First-principles data

Q: What does HSE give for La$_3$AlO (Pm$\bar{3}$m, No. 221) (under +1.12% shear between [110] and [001])?
A: The DOS near E$_F$ (about ±0.2 eV) is 0.388 states/eV per atom, the energy relative to the unstrained structure is 0.382 meV atom⁻¹ and the shear stress τ is 0.436 GPa.

Q: What does GGA-PBEsol give for SrCa$_2$Zn (P4mm, No. 99)?
A: The θ$_D$ from elastic constants is 224.9 K.

Task: estimate the r2SCAN+D3(BJ) result for CaMg$_2$NAs (P4/mmm, No. 123).
Answer: atomic volume 16.8 Å³ per atom

Task: estimate the r2SCAN+rVV10 result for LiSH (Ama2, No. 40).
Answer: atomic volume 15.4 Å³ per atom
In the lab, LiSH (Ama2) shows a volume of 15.90 Å³/atom (diffraction).